Ti8CN3 in C222, #21, (001) plane strained biaxially by +1.2%
functional: GFN1-xTB (tight binding)
volume: 12 Å^3/atom

AlB3N4 in P-6m2, #187, at a pressure of 2 GPa
functional: MACE-MPA-0+D3(BJ) (machine-learned potential)
volume: 10 Å^3/atom

FeNiO2 in C2/m, #12, (100) plane strained biaxially by +2%
functional: PBE
volume: 10 Å^3/atom

Ta3Mo5 in Pmmm, #47, (010) plane strained biaxially by +1.5%
functional: PET-MAD-S 1.6 (machine-learned potential)
volume: 17 Å^3/atom

CaGa2P2 in P63/mmc, #194, at a pressure of 1 GPa
functional: PET-OMAD-S (machine-learned potential)
volume: 20 Å^3/atom

AlB2N3 in C2/m, #12, at a pressure of 0.5 GPa
functional: r²SCAN+rVV10
volume: 10 Å^3/atom

Laves phase KBi2
functional: PBE+D3(BJ)
volume: 35 Å^3/atom

GaB5N4P2 in Cm, #8
functional: LDA
volume: 12 Å^3/atom

In3Al3N4Sb2 in P3m1, #156
functional: PBEsol
volume: 18 Å^3/atom

CdZnW2O8 in P2, #3
functional: PBEsol
volume: 12 Å^3/atom

Ta4OsFe2Ir in R-3m
functional: r²SCAN
volume: 15 Å^3/atom

GeSi2N4 in Pm, #6, (001) plane strained biaxially by +3%
functional: GFN1-xTB (tight binding)
volume: 12 Å^3/atom

SrCaHf2O6 in I-42m, -1.2% biaxial strain in the (001) plane
functional: r²SCAN
volume: 13 Å^3/atom

sudburyite (PdSb), P63/mmc before relaxation
functional: RPBE
volume: 22 Å^3/atom
experimental value: volume = 20.10 Å³/atom (diffraction)

I-AuBr, (001) plane strained biaxially by +1.5%
functional: MACE-MPA-0+D3(BJ) (machine-learned potential)
volume: 29 Å^3/atom
experimental value: unstrained AuBr (I41/amd): volume = 27.85 Å³/atom (diffraction)

defect chalcopyrite CdIn2Te4
functional: LDA
volume: 33 Å^3/atom
experimental value: volume = 34.10 Å³/atom (diffraction)

WS3 in P6/mmm, #191, at a pressure of 8 GPa
functional: PET-OMAD-S (machine-learned potential)
volume: 25 Å^3/atom

YIn3N4 in Cmmm, #65
functional: LDA
volume: 13 Å^3/atom

Rb2PbSnI6 in P4/mmm, #123
functional: PBE
volume: 51 Å^3/atom

hexagonal CdSe
functional: TPSS
volume: 30 Å^3/atom
experimental value: volume = 28.05 Å³/atom (diffraction)

W5GeSi9 in Fmm2, #42, (001) plane strained biaxially by -2%
functional: MACE-MPA-0 (machine-learned potential)
volume: 13 Å^3/atom

MgZnO2 in R3m, #160
functional: PBEsol
volume: 12 Å^3/atom

Ga2Al2SnO8 in C2/m, #12, +3% uniaxial strain parallel to [001]
functional: revPBE
volume: 12 Å^3/atom

Pt3Zn3Sn2 in Pmm2, -1% uniaxial strain along [100]
functional: MACE-MPA-0 (machine-learned potential)
volume: 17 Å^3/atom